First-principles data

SnTiHfS₆ (Cm, no. 8) by HSE06+D3(BJ) -> calculated smallest direct gap 1.646 eV
La₂Ba₂O₅ (P2₁/c, no. 14) by DFT-HSE06 -> calculated smallest direct gap 5.358 eV, median energy of the optical transitions 9.724 eV
Zn₃CdS₃Se (Cm, no. 8) by GW (G0W0@HSE06) -> calculated smallest direct gap 3.123 eV
zinc(II) oxide (Pm3̄m, no. 221) by HISS+SOC (remark: doubtful) -> calculated smallest direct gap 3.175 eV; vs observed: ZnO (wurtzite, P63mc): band gap 3.2 eV
NaZnCoH6 (P312) by DFT-HSE06 -> calculated smallest direct gap 3.516 eV
Al₂Ga₃AsNP₃ (C222₁, no. 20), under biaxial strain of +1% in the (001) plane by DFT-HSE06 -> calculated smallest direct gap 1.879 eV
Mg₃SSe₂ (Immm, no. 71) by DD-RSH-CAM -> calculated smallest direct gap 3.182 eV, median energy of the optical transitions 7.234 eV
shcherbinaite (vanadium(V) oxide), +3% shear deformation between [001] and [010] by MS-PBEl -> calculated smallest direct gap 2.303 eV; vs observed: unstrained V2O5 (Pmmn): smallest direct gap 2.3 eV (powder, diffuse reflectance)
ZnCu₂Ca₂O₂S₂ (I4/mmm, no. 139) by DFT-r2SCAN -> calculated smallest direct gap 1.727 eV
AgLuS₂ (I4₁md, no. 109) by DFT-PBEsol -> calculated smallest direct gap 1.869 eV
C₂H₆Zn (P2₁/c, no. 14), under 2 GPa by rVV10 (remark: doubtful: it relaxed to a cell whose proportions differ from the given one's by over 8%) -> calculated smallest direct gap 4.070 eV
Zn₅SeTe₄ (I4̄, no. 82) by HSE06@PBE -> calculated smallest direct gap 2.157 eV